In the lab, CrO4V (Cmcm) shows an ordered moment of 2.1 μB (powder, for Cr, 4.2 K, low-resolution neutron diffraction). With GGA-PBE, we obtain for orthorhombic CrO$_4$V a maximum local spin moment of 2.302 μB and an energy relative to the Cmmm phase of -55.68 meV atom⁻¹.
With GGA-PBEsol, we obtain for rutile-type F$_2$V a maximum local spin moment of 2.687 μB.
When unstrained Ga4Mn (cubic PtHg4 type, Im-3m) is measured, the ordered moment is 0.8 μB (for Mn, 1.5 K, neutron powder diffraction). Calculations on Ga$_4$Mn [Im$\bar{3}$m] (uniaxial strain ε = -2% along [110]) with GGA-PBE yield a maximum local spin moment of 1.173 μB, an E$_{strained}$ − E$_{unstrained}$ of 3.341 meV atom⁻¹ and a uniaxial stress (tension positive) of -3.068 GPa.
With PBE+U, we obtain for Eu$_3$La$_4$Pd$_3$ [P6$_3$mc] a maximum local spin moment of 6.800 μB.
Experimentally, IrLi2O3 (Fddd) has an ordered moment of 0.47 μB (for Ir, for a moment that rotates on an ellipse, at 5.6 K, by neutron diffraction, on a powder). Calculations on IrLi$_2$O$_3$ [C2/m] (uniaxial strain ε = +1% along [001]) with HSE06@PBE yield a maximum local spin moment of 0.554 μB.
With GGA-PBEsol, we obtain for Cs$_2$MnTe$_2$ [Ibam] a maximum local spin moment of 4.073 μB.
With PBE+U, we obtain for CsMnTiF6 [Imma] a maximum local spin moment of 4.680 μB.
Measurements on unstrained FeP (MnP-type orthorhombic, helimagnetic, Pnma) find an ordered moment of 0.46 μB (for Fe, neutron diffraction). Calculations on MnP-type FeP [Pnma] (+3.38% shear strain between [010] and [001]) with r²SCAN yield a maximum local spin moment of 1.125 μB.
With GGA-PBE, we obtain for Cu2FeSnS4 [Fmm2] (+3% biaxial strain in the (001) plane, other dimensions held) a maximum local spin moment of 3.193 μB and a mean biaxial stress (tension positive) of 3.972 GPa.
Calculations on V6Pd7Zn8Al8 [Fm-3m] with GGA-PBE yield a maximum local spin moment of 0.010 μB.
In experiments on unstrained Cl2Ni (R-3m), the ordered moment is 2.11 μB (for Ni). With r²SCAN, we obtain for CdCl2-type Cl$_2$Ni ((0001) plane strained biaxially by -1.5%) a maximum local spin moment of 1.554 μB.
With PBE+U, we obtain for Cd2MnOF4 [Cmcm] a maximum local spin moment of 4.670 μB.
As measured, I2Ni (R-3m) has an ordered moment of 1.6 μB (for Ni, at 4.2 K). With GGA-PBE, we obtain for CdCl2-type I$_2$Ni [R$\bar{3}$m] (remark: not the ground state) a maximum local spin moment of 1.273 μB.
Calculations on BaFe2TiO6 [R3] with r²SCAN yield a maximum local spin moment of 3.914 μB.
Calculations on AgNbNiO$_4$ [P4$_3$22] with PBE+U yield a maximum local spin moment of 1.800 μB.
With HSE, we obtain for LiMn$_2$Te$_4$ [Fd$\bar{3}$m] a maximum local spin moment of 4.115 μB.